Sc$_{5}$Pd$_{2}$Bi in I4/mcm, No. 140 was studied in DFT-r2SCAN, where its atomic volume equals 21.6 Å^3/atom.
Sr$_{5}$Si$_{2}$P$_{6}$ in Pbam, No. 55 was studied in DFT-r2SCAN, where its theoretical density equals 3.47 g/cc, its energy relative to competing phases equals 63 meV/atom and its E$_{coh}$ per atom equals 4.03 eV/atom.
Ga$_{2}$Si$_{2}$O$_{7}$ in P2$_{1}$/c, No. 14 was studied in DFT-r2SCAN (remark: with most of the surface rearranged), where its elongation of the Wulff polyhedron equals 1.19, its flatness of the Wulff polyhedron equals 1.29, its Wulff area ratio A$_{hkl}$/A$_{total}$ for the dominant form equals 38 %, its weighted surface energy of the Wulff shape equals 0.99 J m⁻², its formation energy ΔE$_{f}$ for a 5 nm crystallite equals -2.470 eV/atom and its sphericity of the Wulff shape equals 0.856.
Within r2SCANh, Ba$_{7}$CaZn$_{16}$O$_{24}$ in Fmmm, No. 69 is found to have a total magnetic moment per atom of 0.00 μ_B/atom.
Within HSE06 with spin-orbit coupling where it matters, averaged at 300 K, over all directions, Tl2HgSnTe4 in I-42m is found to have an avg. m$_{h}$* at the HSE06 level of 0.52 m_e.
In experiments on MgSb2O6 (P42/mnm), the refractive index is 1.885 (bystromite, at 589 nm). Within an independent-particle absorption spectrum (r2SCAN, shifted to HSE06's gap), byströmite (magnesium antimonate) (gap: HSE06, wavelength: 589, thickness: 500) is found to have a computed optical absorption edge minus bandgap of 0.78 eV, a real refractive index (589 nm) of 1.91 and a Δn(589 nm) of 0.078.
Ba$_{24}$NiV$_{7}$O$_{40}$ in I$\bar{4}$m2, No. 119 was studied in r2SCAN+U (remark: the magnetic order is undecided), where its max. atomic moment equals 1.54 Bohr magnetons, its J$_{s}$ equals 0.03 T and its energy of the lowest non-ferromagnetic order relative to the ferromagnetic state equals 0.0 meV per magnetic atom.
Within DFT-r2SCAN, Ti$_{2}$ZnSi$_{4}$ in Cmcm, No. 63 is found to have a total magnetic moment per atom of 0.00 μ_B/atom.
Within DFT-r2SCAN, NiAl$_{8}$Si$_{7}$O$_{28}$ in P1, No. 1 is found to have a computed bandgap energy of 0.60 eV.
Hf$_{2}$TiN$_{2}$ in P6$_{3}$mc, No. 186 was studied in DFT-r2SCAN, where its K$_{0}$ equals 208 GPa.
Within r2SCAN+rVV10, the Zr$_{5}$Sb$_{3}$(10$\bar{1}$0) surface in P6$_{3}$/mcm, No. 193 is found to have a surface energy γ of 1.44 J m⁻².
Within DFT-r2SCAN, IrGa4Al in I4/mcm is found to have a theoretical density of 8.30 g/cc, an energy relative to competing phases of 20 meV/atom, an E$_{coh}$ per atom of 4.03 eV/atom and a density of states at the Fermi energy of 0.39 per eV per atom.
CdCN$_{2}$ (cadmium carbodiimide) in R$\bar{3}$m, No. 166 was studied in DD-RSH-CAM, where its computed band gap energy E$_{g}$ from DD-RSH-CAM equals 4.63 eV.
Cs$_{12}$Pb$_{11}$GeBr$_{24}$Cl$_{12}$ in P1, No. 1 was studied in DFT-r2SCAN, where its theoretical density equals 4.66 g/cc, its energy relative to competing phases equals 14 meV/atom and its E$_{coh}$ per atom equals 3.07 eV/atom.
BaInP in Pnma, No. 62 was studied in r2SCAN+rVV10, where its heat of formation equals -0.96 eV/atom.
the Pd$_{2}$HfGa(20$\bar{2}$1) surface in P6$_{3}$/mmc, No. 194 was studied in DFT-r2SCAN, where its workfunction equals 4.22 eV.
Within DFT-r2SCAN, the PdPt$_{8}$(301) surface in I4/mmm, No. 139 is found to have a surface energy γ of 1.67 J m⁻².
Within DFT-r2SCAN, SrFeSbO$_{5}$ in C2/c, No. 15 is found to have an atomic volume of 13.7 Å^3/atom.
When MnRhAs (P-62m) is measured, the bulk modulus is 117.2 GPa (high-pressure X-ray diffraction). MnRhAs in P$\bar{6}$2m, No. 189 was studied in DFT-r2SCAN, where its K$_{0}$ equals 147 GPa.
TlBaAg$_{2}$Te$_{4}$ in I4mm, No. 107 was studied in DFT-r2SCAN, where its minimum swap energy ΔE$_{swap}$ over pairs of unlike atoms equals -0.17 eV.
Within DFT-HSE06, rhombohedral neodymium aluminum oxide (remark: 4f levels left out) is found to have a computed bandgap energy of 5.74 eV.
Within r2SCAN+rVV10, Y$_{2}$Os in I4/mmm, No. 139 is found to have an atomic volume of 25.1 Å^3/atom.
Within DFT-r2SCAN, Ni$_{6}$CdSb in Fm$\bar{3}$m, No. 225 is found to have a theoretical density of 9.73 g/cc, an energy relative to competing phases of 85 meV/atom, an E$_{coh}$ per atom of 3.91 eV/atom and a density of states at the Fermi energy of 0.72 per eV per atom.
Within r2SCAN+rVV10, Cd4TeSe2S in I-42m is found to have a heat of formation of -0.68 eV/atom.
Within r2SCAN+rVV10, GaGeTe in R-3m is found to have a heat of formation of -0.28 eV/atom.
DyBiSe$_{3}$ in Pnma, No. 62 was studied in DFT-HSE06 (remark: 4f levels left out), where its computed bandgap energy equals 1.91 eV.
The (010) surface of Sc(SH)S in Cmc21 was studied in r2SCAN+rVV10, where its surface energy γ equals 0.11 J m⁻².
Sb on the Ti site (Sb$_{Ti}$) in Sc$_{2}$Ti$_{2}$O$_{7}$ in C2/m, No. 12 was studied in r2SCAN, against HSE06's band edges, where its donor level below the CBM equals 1.68 eV, its acceptor transition level relative to the valence band maximum equals 3.75 eV and its deepest defect energy level (above the VBM or below the CBM, whichever is closer) equals 1.68 eV.
Within DFT-r2SCAN, FeCo$_{6}$Al$_{5}$ in P$\bar{3}$m1, No. 164 (remark: the magnetic order is undecided) is found to have a max. atomic moment of 2.99 Bohr magnetons, a J$_{s}$ of 0.00 T, a magnitude of the spin polarization at the Fermi level of 0.00 % and an energy of the lowest non-ferromagnetic order relative to the ferromagnetic state of -2 meV per magnetic atom.
Within DFT-r2SCAN, Mg2Si5N8 in Pmn21 is found to have a theoretical density of 2.77 g/cc, an energy relative to competing phases of 151 meV/atom and an E$_{coh}$ per atom of 5.52 eV/atom.
Within r2SCAN+rVV10, the (20-3) surface of HfMoSb4 in Cm is found to have a surface energy γ of 1.16 J m⁻².
the V$_{4}$Ni$_{5}$(301) surface in I4/mmm, No. 139 (no spin) was studied in DFT-r2SCAN, where its workfunction equals 4.93 eV.